First-principles data

| Compound | Symmetry | System | Method | Remark | Result | experiment |
|---|---|---|---|---|---|---|
| LaPb2TaO6 | C2/m | - | r²SCAN | - | minimum distance from Ta to its nearest neighbors 1.972 Å; first-shell Ta bond distance (max.) 2.022 Å | - |
| CoCuAg2 | P4/mmm | - | GGA-PBEsol | - | average volume per atom 13.9 Å³/atom | - |
| AuTe2Cl | Cmcm | at a pressure of 0.5 GPa | GGA-PBE | doubtful | average DOS within approximately ±0.2 eV of the Fermi level 0.100 states/eV per atom | - |
| ZrMoCN | R3m | - | PET-MAD-S 1.6 (machine-learned potential) | - | bulk modulus B0 264 GPa | - |
| cubic SrZrO3 | Pm-3m | - | RPBE | - | theoretical band gap Eg 3.36 eV | - |
| SnSi7Ge8 | Cm | (100) in-plane biaxial strain of +1.2% | GFN1-xTB (tight binding) | doubtful | electron band mass 0.35 m₀ | - |
| CaCl2 | - | isolated sheet, ε_biax = -1.2% in plane | revPBE+D3(BJ) | - | valence band maximum below the vacuum level 8.25 eV | - |
| Sr2TiN2Br2 | I4/mmm | - | GW (G0W0@PBE) | - | theoretical minimum direct energy gap 1.289 eV | - |
| TaSiC2 | P3m1 | P3m1 order with 38% unlike pairs | GGA-PBEsol | - | ΔHf 0.07 eV/atom | - |
| ZrMoN2 | P-3m1 | - | SevenNet-0 (machine-learned potential) | - | average volume per atom 11.0 Å³/atom | - |
| HfTi3O8 | P2 | uniaxially strained by +2% along [001] | GFN1-xTB (tight binding) | - | average volume per atom 9.7 Å³/atom | - |
| Sn2HfTiO6 | Fm-3m | - | MACE-MPA-0 (machine-learned potential) | - | average volume per atom 13.2 Å³/atom | - |
| HfAl2 | Fd-3m | - | GGA-PBE | - | average volume per atom 17.4 Å³/atom | - |
| rocksalt NiO | - | +1.5% biaxial strain in (001), no Poisson relaxation | TPSS | not the ground state | average DOS within approximately ±0.2 eV of the Fermi level 0.214 states/eV per atom; average Fermi velocity 2.331 10⁵ m/s; spin polarization near EF 16.54 %; largest atomic spin magnetic moment 1.622 Bohr magnetons | unstrained NiO (rocksalt (cubic), antiferromagnetic, Fm-3m): ordered moment 1.77 μB (for Ni) |
| Si4Ge3C | P-43m | +1% biaxial strain in the (111) plane | GFN1-xTB (tight binding) | - | average DOS within approximately ±0.2 eV of the Fermi level 0.124 states/eV per atom; elastic strain energy 2.319 meV atom⁻¹; mean in-plane stress σ∥ (positive = tensile) 1.899 GPa | - |
| SiGe3 | P3m1 | +1.5% biaxial strain in (0001), no Poisson relaxation | PBEsol0 | - | theoretical minimum direct energy gap 1.384 eV | - |
| TiNbGe2Si2 | C2 | - | PET-OMAD-S (machine-learned potential) | - | ΔHf -0.56 eV/atom | - |
| half-Heusler ScNiBi | - | (001) in-plane biaxial strain of -1.6% | GGA-PBEsol | doubtful: the gap is so narrow that the bands may be crossed or inverted | theoretical band gap Eg 0.12 eV | - |
| InGe2SbTe5 | P3m1 | - | r2SCAN+rVV10 | - | density ρ 6.380 g/cm^3; mean nearest-neighbor separation 2.946 Å; unit-cell edge length a 4.243 Å; c 17.03 Å; In-site bond length averaged over the 6 nearest neighbours 3.006 Å | InGe2SbTe5 (trigonal, P-3m1): density 6.4356 g/cm³ (X-ray density from lattice parameters) |
| B31 NiSi | - | at a pressure of 2.5 GPa | GGA-PBEsol | - | first-shell Si bond distance (max.) 2.647 Å; ΔV/V0 -1.336 % | - |
| CrTe2 | - | isolated sheet | DFT-LDA | not the ground state | magnetization M 0.79 Bohr magnetons per atom | - |
| Pb2CdCl6 | I4/mmm | - | DFT-LDA | - | ΔHf -1.13 eV/atom | - |
| NbS2Cl2 | C2/m | -0.8% uniaxial strain along [100] | PBE+D3(BJ) | - | average volume per atom 20.9 Å³/atom | unstrained NbS2Cl2 (C2/m): volume 21.75 Å³/atom (diffraction) |
| Zn2HfSnO6 | R3 | uniaxially strained by +1% along [11-20] | GGA-PBEsol | - | average Poisson strain -0.332 % | - |
| Ga2AlAs3 | I-4m2 | - | r²SCAN | - | average volume per atom 22.8 Å³/atom | - |
| SnSiNSb | P3m1 | - | DFT-LDA | - | theoretical band gap Eg 0.00 eV | - |
| MoS3 | - | isolated sheet, ε_biax = +1% in plane | HSE | - | theoretical band gap Eg 1.05 eV | - |
| HfWO4 | P4/mmm | +1% biaxial strain in the (110) plane | GGA-PBE | - | average DOS within approximately ±0.2 eV of the Fermi level 0.833 states/eV per atom; elastic strain energy 4.187 meV atom⁻¹; mean in-plane stress σ∥ (positive = tensile) 5.369 GPa | - |
| HfSiCSn | P3m1 | on the lattice of GeSiCSn | vdW-DF-C09 | - | average DOS within approximately ±0.4 eV of the Fermi level 0.529 states/eV per atom | - |
| HfWS5 | I4mm | - | AM05 | - | ΔHf -0.47 eV/atom | - |
| In2FeNiO6 | C2/c | - | r²SCAN | - | largest atomic spin magnetic moment 3.950 Bohr magnetons | - |
| LiGaF4 | P-43m | - | GGA-PBEsol | doubtful | hole conductivity effective mass (directional harmonic mean) 2.485 m₀ | - |